First-principles data

GGA-PBEsol predicts that Co₆VTa (space group P6̄m2, No. 187) has a calculated bandgap energy of 0.00 eV.
GGA-PBEsol predicts that nickel selenide (space group R3m, No. 160) has a calculated bandgap energy of 0.00 eV.
GGA-PBEsol gives Sr2NCl (space group R-3m) (-4.5% biaxial strain in the (0001) plane) a calculated bandgap energy of 1.65 eV.
SCAN predicts that HZO (space group Pc, No. 7) (+0.8% biaxial strain in the (001) plane) has a calculated bandgap energy of 4.35 eV.
HSE06@PBE gives InBPSb (space group R3m, No. 160) (at 3 GPa) a calculated bandgap energy of 0.95 eV.
HSE gives SnHgCaSe₃ (space group P6̄, No. 174) a calculated bandgap energy of 0.85 eV.
HSEsol predicts that B1 gallium nitride has a calculated bandgap energy of 1.51 eV. Experiment gives GaN (phase not stated) a band gap of 3.4 eV (direct, approximate).
DFT-LDA predicts that Fe₃Y (space group R3̄m, No. 166) (+1.5% uniaxial strain along [0001]) has a calculated bandgap energy of 0.00 eV.
HSE06@PBE predicts that Cd₃STe₂ (space group Cm, No. 8) (at 0.5 GPa) has a calculated bandgap energy of 0.98 eV.
GGA-PBE gives As₃Se₂S (space group P3̄m1, No. 164) a calculated bandgap energy of 0.00 eV.
r²SCAN gives Pd₂ThH₂ (space group P6/mmm, No. 191) (on the lattice of ThNi2H2) a calculated bandgap energy of 0.00 eV.
MS2 gives Sn₂Sc₂O₇ (space group Fd3̄m, No. 227) (at 6 GPa) a calculated bandgap energy of 3.30 eV.
GGA-PBEsol gives PdPtTe₄ (space group P2/m, No. 10) (+2% biaxial strain in the (001) plane, other dimensions held) a calculated bandgap energy of 0.00 eV.
B3LYP gives HfSn3S7Se (space group Pm) (+1% uniaxial strain along [100]) (remark: doubtful: the step to a band edge, which was taken from another method's bands, may not hold here) a calculated bandgap energy of 0.87 eV.
PBE0@PBE gives Mg4Ga2O7 (space group P63/mmc) (at 4 GPa) a calculated bandgap energy of 5.04 eV.
GW (G₀W₀@PBEsol) predicts that Zn3S2Se (space group P3m1) (-2.4% biaxial strain in the (11-20) plane) has a calculated bandgap energy of 2.35 eV.
DFT-LDA gives ZrN (space group Fm-3m) (on the lattice of InN) a calculated bandgap energy of 0.00 eV. As measured, unstrained ZrN (Fm-3m) has a band gap of 0 eV (a metal, no gap).
GGA-PBE predicts that defect chalcopyrite manganese thiogallate has a calculated bandgap energy of 1.15 eV. Experimentally, it has a band gap of 3.75 eV (single crystal, along c, spectroscopic ellipsometry).
HSE06@PBE predicts that 6H-ZnS (space group P63mc) has a calculated bandgap energy of 3.20 eV. When it is measured, the band gap is 3.84 eV (6H).
GGA-PBE predicts that AlInAsSb (space group R3m, No. 160) (at 0.5 GPa) (remark: doubtful: the gap is so narrow that the bands may be crossed or inverted) has a calculated bandgap energy of 0.04 eV.
HSE06@PBE gives Ga₈Te₃Se₃S₂ (space group Pm, No. 6) a calculated bandgap energy of 1.14 eV.
WC gives Ni2CuSn (space group Fm-3m) (+2.4% uniaxial strain along [111]) a calculated bandgap energy of 0.00 eV.
PBE0@PBE predicts that LAO (space group I4/mcm, No. 140) (+3% biaxial strain in the (001) plane, other dimensions held) has a calculated bandgap energy of 6.11 eV. When unstrained LaAlO3 (R-3c) is measured, the band gap is 5.6 eV (single crystal, optical measurement).
GGA-PBEsol gives Zr6Co7Al16 (space group Fm-3m) (+1% uniaxial strain along [001], other dimensions held) a calculated bandgap energy of 0.00 eV.
DFT-LDA gives ScGe₂SbTe₅ (space group P3m1, No. 156) (+0.75% biaxial strain in the (0001) plane) a calculated bandgap energy of 0.38 eV.
GGA-PBE gives TiO2-II (space group Pbcn) (+1.5% biaxial strain in the (100) plane, other dimensions held) a calculated bandgap energy of 2.48 eV. In the lab, TiO2 (Pbcn) shows an optical gap of 3.18 eV (nanostructure, roughly, taken as an indirect gap, at an unstated temperature, by EELS and diffuse reflectance, on a nanocrystalline powder).
GGA-PBEsol gives Fe5CoS6 (space group P-3m1) (on the lattice of Fe5CoSe6) a calculated bandgap energy of 0.00 eV.
r²SCAN predicts that a sheet of TaSnTiS₆ (+2.4% biaxial strain in its plane) has a calculated bandgap energy of 0.00 eV.
PBEsol+D3(BJ) gives InAg (space group P4/mmm, No. 123) (+3% biaxial strain in the (110) plane) a calculated bandgap energy of 0.00 eV.
GGA-PBEsol predicts that Al3GaO6 (space group R3) has a calculated bandgap energy of 4.77 eV. Experimentally, Al3GaO6 (alloy, R-3c) has a band gap of 7.88 eV (film, XPS energy-loss onset).
vdW-DF-cx gives Co4N (space group Pm-3m) (spins ferromagnetic) a calculated bandgap energy of 0.00 eV.
HSE gives copper antimony disulfide (space group Pnma, No. 62) (+0.5% uniaxial strain along [001]) a calculated bandgap energy of 1.54 eV. Experimentally, unstrained CuSbS2 (Pnma) has a band gap of 1.5 eV (approximate).